1. cubic tantalum iridium germanide (TaIrGe) (No. 216), (110) biaxial strain, ε = +1%: SCAN+rVV10 theoretical band gap 1.1 eV [lab value: unstrained TaIrGe (cubic half-Heusler (LiAlSi-type), F-43m): band gap = 1.64 eV (ceramic, 300 K, UV-vis diffuse reflectance)]
2. CuAu-ordered copper thiogallate (No. 115): LDA volume 18 Å³/atom [lab value: CuGaS2 (I-42d): volume = 18.75 Å³/atom (diffraction)]
3. trigonal Be₅MgS₂Te₄ (No. 156): HSE06 theoretical smallest direct gap 1.804 eV
4. Sc3SeS2 (Immm): HSE06 volume 18 Å³/atom
5. hexagonal zirconium zinc gallium germanide (Zr₃ZnGa₃Ge₂) (No. 189): HSE12 theoretical band gap 0.0 eV
6. rhombohedral scandium sodium sulfide (ScNaS₂) (No. 166): PBEsol (remark: doubtful) mean electronic relative permittivity 5.726, long-wavelength refractive index (mean over directions) 2.393
7. YLuAgO2 (I4mm): r²SCAN-L (remark: doubtful: it includes the strain energy of another functional's geometry) energy of mixing from Y2AgO2 and Lu2AgO2 in the I4/mmm structure 1.484 meV/atom
8. orthorhombic potassium gold oxide (K₃AuO₂) (No. 72): PBEsol static dielectric constant 9
9. hexagonal stannous telluride (No. 194): MS1 energy relative to the rocksalt structure 140.6 meV/atom
10. rhombohedral CuO₂Sc, (112̄0) biaxial strain, ε = +1%: r²SCAN volume 13 Å³/atom [lab value: unstrained CuO2Sc (R-3m): volume = 12.75 Å³/atom (diffraction)]
11. monoclinic tin dibromide (No. 12), [100] axis strained uniaxially by +1.5%: DD-PBE0+SOC theoretical band gap 2.7 eV [lab value: unstrained SnBr2 (Pnma): band gap = 3.4 eV]
12. rhombohedral B₂FeInO₆ (No. 148), [112̄0] axis strained uniaxially by -2%: HSE06 (remark: not the ground state) lowest optical phonon at the zone centre (negative if imaginary) 177.5 cm⁻¹
13. NiRh5 (P-6m2): PET-OMat-S (machine-learned potential) lowest optical phonon at the zone centre (negative if imaginary) 59.18 cm⁻¹
14. rhombohedral Br₆Li₂PRb (No. 148): PET-OMAD-S (machine-learned potential) formation energy -1.2 eV/atom
15. HfTi2C (Cmmm): r²SCAN lattice constant a 4.616 Å, lattice constant b 8.762 Å, lattice constant c 3.088 Å, density 7.611 g/cm³, mean distance to the nearest neighbour 2.147 Å
16. monoclinic Ag₂Se₃Si (No. 14), [010] axis strained uniaxially by -2.4%: HSE06 lattice constant a 7.011 Å, lattice constant b 6.834 Å, lattice constant c 14.06 Å, density 5.366 g/cm³, mean distance to the nearest neighbour 2.399 Å, shortest distance from Si to its first shell of neighbours 2.242 Å
17. rhombohedral Cu₆Se₆Te (No. 166): PBEsol lowest optical phonon at the zone centre (negative if imaginary) 44.71 cm⁻¹
18. trigonal As₃GaIn₅P₃ (No. 156): r²SCAN hole mass (harmonic mean over directions) 0.101 m_e
19. tetragonal nickel gold silicide (NiAu₂Si) (No. 139): PBEsol lowest optical phonon at the zone centre (negative if imaginary) -28.81 cm⁻¹
20. tetragonal La₂O₅Te₂Zr₂ (No. 139): PBEsol (remark: doubtful) static dielectric constant 21
21. Cs2Bi2O5 (P1): r²SCAN bulk modulus 27 GPa
22. tetragonal ordered Cd₀.₂Zn₀.₈S₀.₈Se₀.₂ (No. 119): r²SCAN formation energy -0.9 eV/atom
23. tetragonal ordered In₀.₅Al₀.₅P₀.₂₅Sb₀.₇₅ (No. 115): LDA lowest optical phonon at the zone centre (negative if imaginary) 45.75 cm⁻¹
24. Ti2Pt2Au2InAl (P-4m2), on the lattice of Ti2Pt2Cu2InAl: MACE-MPA-0 (machine-learned potential) lowest optical phonon at the zone centre (negative if imaginary) 27.40 cm⁻¹